DFT results

SrCaTiSnO6 (Pmmm) (at 2.5 GPa) was studied in GGA-PBEsol, where its volume per atom equals 12.2 Å3/atom.
ordered Cd₀.₂Hg₀.₄Zn₀.₄Te (Imm2) (+0.75% axial strain in the [100] direction) was studied in Stillinger-Weber (force field), where its volume per atom equals 31.6 Å3/atom.
Within GGA-PBE, ordered CuIn₀.₅Ga₀.₅O₂ (Pmma) (+1.5% axial strain in the [001] direction) is found to have a volume per atom of 13.0 Å3/atom.
In the lab, Y2O3 (Ia-3) shows a volume of 14.90 Å³/atom (295 K, diffraction). Y₂O₃ (R-3c) was studied in r2SCAN meta-GGA, where its volume per atom equals 14.6 Å3/atom.